DFT results

According to Hartree-Fock, Ge4SeF6 (space group R3) has a calculated lowest direct bandgap of 9.559 eV.

At the r2SCAN level, MoP (space group P63/mmc) shows an E_f of -0.7 eV atom⁻¹.

According to MACE-MPA-0+D3(BJ) (machine-learned potential), CuNbO3 (space group P21/c) has a VRH shear modulus G of 48.04 GPa, a Hill Young's modulus EH of 130.8 GPa, a Poisson's ratio (Voigt–Reuss–Hill average) of 0.362, an isotropic aggregate VP of 6.094 km/s, a transverse acoustic velocity vT in polycrystalline form of 2.836 km/s and a θD^el of 422.9 K.

At the PBEsol level, Au2AgZn (space group P4/mmm) shows an E_f of -0.2 eV atom⁻¹.

According to r2SCAN, SnCd2Se3 (space group P-3m1) has a volumetric mass density of 6.573 g/cm^3, an average nearest-neighbor distance of 2.883 Å, a cell parameter a of 4.112 Å, a lattice constant c of 10.01 Å and a ⟨d⟩ from the Se site to its 6 NNs of 2.903 Å.

According to PBEsol, MnTiHfCa3O9 (space group P3m1) (remark: doubtful) has an electron effective mass m* of 0.69 m0.

According to PBEsol, CuRuW (space group I4mm) has a volume of 14 Å³/atom.

Measurements on unstrained CaF2 (Fm-3m) find a volume of 13.50 Å³/atom (100 K, diffraction). At the MACE-MPA-0 (machine-learned potential) level, fluorite calcium fluoride (+0.5% uniaxial strain along [111]) shows a volume of 14 Å³/atom.

At the MACE-MPA-0 (machine-learned potential) level, CoFeCu8 (space group Cmmm) (remark: without LO-TO splitting) shows a highest Γ-point phonon frequency of 231 cm-1.

According to MS-B86bl, MnPt6In (space group P4/mmm) has a volume of 15 Å³/atom.

At the MACE-MPA-0 (machine-learned potential) level, Be3Hg2Se3Te2 (space group Cm) shows an E_f of -0.4 eV atom⁻¹.

According to PBEsol, Mo4W2Nb (space group I4mm) has a volume of 16 Å³/atom.

According to MACE-MPA-0 (machine-learned potential), Al7N5As2 (space group R3m) has a frequency of the lowest Γ-point optical mode (negative values denote imaginary frequencies) of 34.29 cm-1.

Measurements on unstrained SiSe2 (bulk chain structure of edge-sharing tetrahedra, Ibam) find a highest zone-centre phonon of 515 cm⁻¹ (Raman). According to LDA, orthorhombic silicon diselenide (+3% biaxial strain in the (001) plane, other dimensions held) (remark: without LO-TO splitting) has a highest Γ-point phonon frequency of 505 cm-1.

According to r2SCAN, Cs2Te3 (space group Cmc21) (+2% uniaxial strain along [100]) has a cell parameter a of 8.883 Å, a b of 12.24 Å, a lattice constant c of 8.728 Å, a volumetric mass density of 4.538 g/cm^3, an average nearest-neighbor distance of 3.221 Å and a shortest bond length from Cs to its first coordination sphere of 3.833 Å.

At the PBEsol level, Zn3HgS3Te (space group R3m) shows a volume of 23 Å³/atom.

At the PBEsol+DMFT level, BiFeO4 (space group I41md) shows a calculated band-gap energy of 0.0 eV.

At the r2SCAN level, Ca3Sr3SeTeS4 (space group C2) shows a volume of 27 Å³/atom.

According to BLYP, ZrNi2Al5 (space group I4/mmm) has a calculated band-gap energy of 0.0 eV.

At the PBEsol level, W2RuPt9 (space group P4/mmm) shows a near-Fermi-level density of states (DOS, window half-width ≈ 0.4 eV) of 1.156 states/eV per atom, a VRH shear modulus G of 111.2 GPa, a Hill Young's modulus EH of 297.0 GPa, an elastic stiffness c11 of 403.6 GPa, an elastic stiffness c12 of 247.0 GPa and an elastic stiffness c13 of 249.3 GPa.

At the rev-vdW-DF2 level, V2TiZr3Ge4 (space group Amm2) shows a calculated band-gap energy of 0.0 eV.

At the TM level, CrTl2F6 (space group P-3m1) (remark: doubtful: the cell isn't fully relaxed) shows a near-Fermi-level density of states (DOS, window half-width ≈ 0.2 eV) of 0.299 states/eV per atom, a degree of spin polarisation around EF of 99.99 % and a maximum spin magnetic moment on a single atom of 1.891 μB.

According to HSE06, Ni2Pt3Fe (space group P-1) (P-1 order) (remark: doubtful: it includes the strain energy of another functional's geometry) has an E_f of -0.4 eV atom⁻¹.

Measurements on KCdF3 (Pnma) find a refractive index of 1.46 (at 589 nm). At the evGW0@r2SCAN level, cubic potassium cadmium fluoride shows a strong-absorption onset (α = 10 μm⁻¹) of 8.924 eV, a reflectivity at 589 nm of 2.597 %, an index of refraction at 589 nm of 1.384, an extinction coefficient k at 589 nm of 0.000, an index of refraction at 193 nm of 1.456 and an extinction coefficient k at 193 nm of 0.000.